Calculated properties

crystal, space group, case, functional, remark, result, experiment
monoclinic RhCoNi₂Pt₂ intermetallic, Cm, -, DFT-PBEsol, -, formation energy per atom 0.02 eV/atom, -
cubic BaVO₃ (barium vanadium oxide), Pm3̄m, +1.5% uniaxial strain along [111], LAK, doubtful, maximum local spin moment 1.070 Bohr magnetons, -
BaCaMg4Bi4, Cmmm, -, DFT-PBEsol, -, atomic volume 30.3 Å³/atom, -
tetragonal Mg₂HgZn₂S₅ (magnesium mercury zinc sulfide), I4̄m2, on the lattice of Mg2HgZn2Se5, DFT-r2SCAN, -, calculated energy band gap 1.49 eV, -
NaNbWO6, P-421m, +1% biaxial strain in the (001) plane, DD-RSH-CAM, -, calculated energy band gap 4.96 eV, -
orthorhombic ordered Mg₀.₅Hg₀.₅Te, Pmn2₁, +1.5% uniaxial strain along [010], TPSSh, -, calculated energy band gap 1.26 eV, -
tetragonal Ca₂Ni₄AgSn₃ intermetallic, P4̄m2, -, DFT-PBEsol, -, density of states N(E) averaged over approximately EF ± 0.2 eV 0.649 states/eV per atom, -
rhombohedral nickel(II) oxide, R3̄m, "+1.5% uniaxial strain along [1-100], other dimensions held", TM, -, net magnetic moment μ 0.00 μB/atom, -
orthorhombic InGa₃As₂Sb₂, Pmm2, -, PET-OMat-S (machine-learned potential), -, Debye temperature from elastic constants 252.5 K, -
tetragonal CrRuIr₂ intermetallic, P4/mmm, on the lattice of NbRuIr2, DFT (LDA), -, density of states N(E) averaged over approximately EF ± 0.2 eV 1.018 states/eV per atom; Fermi-surface average of vF 4.539 10⁵ m/s; spin polarisation near the Fermi level 26.35 %; maximum local spin moment 1.419 Bohr magnetons, -
tetragonal ordered W₀.₇₅Mo₀.₂₅O₃, I4mm, -2.4% uniaxial strain along [100], DFT-HSE06, -, calculated lowest direct bandgap 1.480 eV; median energy of optical transitions 6.761 eV; energy relative to the unstrained structure 13.18 meV/atom; longitudinal stress in uniaxial tension (+) or compression (−) -12.24 GPa, -
GeSe2, I-42d, -, DFT-PBEsol, -, atomic volume 26.7 Å³/atom, -
C54 RuAl₂, -, +2.4% uniaxial strain along [010], DFT-r2SCAN, -, atomic volume 14.0 Å³/atom, -
rhombohedral W₈SiC₃, R3̄m, -, DFT-PBEsol, -, optical reflectance for 589 nm light 51.02 %; refractive index n (λ = 193 nm) 1.758, -
monoclinic CdPb₄Te₂Se₃, Cm, -, GFN1-xTB (tight binding), -, lowest Γ-point phonon frequency excluding acoustic modes (imaginary reported as negative) -37.10 cm^-1, -
orthorhombic Cu₆S₅Se, C222, -, DFT-r2SCAN, -, density of states N(E) averaged over approximately EF ± 0.4 eV 0.757 states/eV per atom, -
tetragonal Ni₂Nb₂Si₃Ge, P4mm, on the lattice of Ni2Mo2Si3Ge, DFT-PBEsol, -, density of states N(E) averaged over approximately EF ± 0.2 eV 0.687 states/eV per atom, -
Sn4S2OSe3Te2, Pm, +0.8% biaxial strain in the (001) plane, r²SCAN+rVV10, -, density of states N(E) averaged over approximately EF ± 0.4 eV 0.201 states/eV per atom; energy relative to the unstrained structure 0.999 meV/atom; mean in-plane normal stress in the tension-positive convention 0.883 GPa, -
monoclinic Cd₂Al₂SiGeO₈F₂, C2, -2.4% uniaxial strain along [010], DFT-HSE06, -, distance from aluminum to the furthest atom in its first coordination sphere 1.885 Å; average strain perpendicular to the loading direction 0.885 %, -
LaHI2, R3m, -, DFT-PBEsol, doubtful: it includes the strain energy of another functional's geometry, formation energy per atom -1.70 eV/atom, -
trigonal Ba₃CaGe₂O₈, P3̄m1, -, MACE-MPA-0 (machine-learned potential), -, G_VRH 36.33 GPa; VRH Young's modulus 93.11 GPa; elastic constant C11 113.7 GPa; elastic constant C12 47.95 GPa; elastic constant C13 39.67 GPa; elastic constant C33 162.2 GPa, -
triclinic C₁₈H₁₀Cl₂O₂S₂, P1̄, at 4.5 GPa, r²SCAN+D3(BJ), -, atomic volume 9.2 Å³/atom, "C18H10Cl2O2S2 (P-1) at ambient pressure: volume 11.20 Å³/atom (130 K, diffraction)"
orthorhombic ordered Co₂Sn₀.₅Ge₀.₅, Pmc2₁, -, PET-OMat-S (machine-learned potential), -, bulk modulus B 164 GPa, -
orthorhombic Co₃Zn₂B₂ (cobalt zinc boride), Cmmm, spins alternating (001) planes, DFT-r2SCAN, -, calculated energy band gap 0.00 eV, -
tetragonal ErZrBi intermetallic, P4/nmm, -, DFT-r2SCAN, -, net magnetic moment μ 0.87 μB/atom, -
rhombohedral Ga₄AlInN₆ (gallium aluminum indium nitride), R3, +1% biaxial strain in the (11-20) plane, GFN1-xTB (tight binding), -, atomic volume 13.6 Å³/atom, -
tetragonal YRuPO, P4/nmm, -1% biaxial strain in the (001) plane, DFT-HSE06, -, calculated energy band gap 0.00 eV, -
alpha-tin(II) pyrophosphate, -, -, DFT-r2SCAN, -, density ρ 4.069 g/cm³; average nearest-neighbour interatomic distance 1.630 Å; lattice parameter a 5.197 Å; b-axis lattice constant 9.657 Å; lattice parameter c 7.377 Å; conventional unit cell angle β 114.9 degrees, Sn2P2O7 (phase not stated): density 4.009 g/cm³ (amorphous powder)
tetragonal NbIrGa₅ intermetallic, P4/mmm, at 15 GPa, DFT (LDA), -, density of states N(E) averaged over approximately EF ± 0.2 eV 0.427 states/eV per atom, -
trigonal Pd₂In₃ intermetallic, P3̄m1, -1.2% biaxial strain in the (0001) plane, DFT-r2SCAN, -, out-of-plane strain ε⊥ for the (0001) orientation 0.818 %, -
rhombohedral MgZn₄S₃Se₂, R3m, -, DFT-PBEsol, -, atomic volume 21.1 Å³/atom, -
triclinic MnC₁₈N₅H₁₆O₄, P1̄, +1.5% uniaxial strain along [001], r²SCAN+rVV10, -, lattice parameter a 6.172 Å; b-axis lattice constant 6.489 Å; lattice parameter c 11.92 Å; density ρ 1.684 g/cm³; average nearest-neighbour interatomic distance 1.175 Å; smallest first-neighbour distance of oxygen 1.310 Å, -